tetragonal Al2CuPtCo2 (P-4m2, No. 115) by GGA-PBEsol => lattice parameter a 4.137 Å, lattice parameter c 5.300 Å, ρ_calc 7.880 g/cc, nearest-neighbor distance averaged over all atoms 2.432 Å
hexagonal ordered InGa0.5Al0.5O3 (P-6m2, No. 187) by DFT-LDA => mean atomic volume 11.0 Å³ per atom
orthorhombic CuAg5Sb2 (Pmm2, No. 25) by PET-MAD-S 1.6 (machine-learned potential) => isotropic shear modulus μ (Hill approximation) 16.43 GPa, E_Hill 46.38 GPa
theta-alumina by HSE06@PBE => computed VBM–CBM gap 6.34 eV; vs observed: band gap = 7.4 eV (θ)
trigonal Al2GaAs3 (P3m1, No. 156), under biaxial strain of +1% in the (0001) plane by GFN1-xTB (tight binding) => mean atomic volume 22.7 Å³ per atom
monoclinic PdCo3 (C2/m, No. 12), nonmagnetic calculation by GGA-PBEsol => electronic DOS in a window of about ±0.2 eV centered on the Fermi energy 2.494 states/eV per atom, average Fermi velocity 1.956 10⁵ m/s
tetragonal WHfO5 (I4mm, No. 107), 10 GPa by HSE06@PBE => computed direct band gap 3.491 eV
cubic tetranickel nitride (Ni4N) (P-43m, No. 215), under biaxial strain of +1% in the (001) plane by GGA-PBE => electronic DOS in a window of about ±0.2 eV centered on the Fermi energy 0.928 states/eV per atom, strain-induced change in total energy 0.104 meV atom⁻¹, mean in-plane stress σ_∥ (positive = tensile) 0.148 GPa
K2NiF4-type distrontium ruthenate by GGA-PBE => mean atomic volume 13.9 Å³ per atom; vs observed: volume = 13.60 Å³/atom (diffraction)
HfWS3Se, freestanding sheet by GGA-PBEsol => electronic DOS in a window of about ±0.2 eV centered on the Fermi energy 0.526 states/eV per atom
GeSi4 (R-3m), -1.5% biaxial strain in the (0001) plane by PET-OMat-S (machine-learned potential) => mean atomic volume 20.5 Å³ per atom
monoclinic V2In2O3S3 (C2, No. 5), magnetic ordering: ferromagnetic by PBE+U => net magnetization 0.40 Bohr magnetons per atom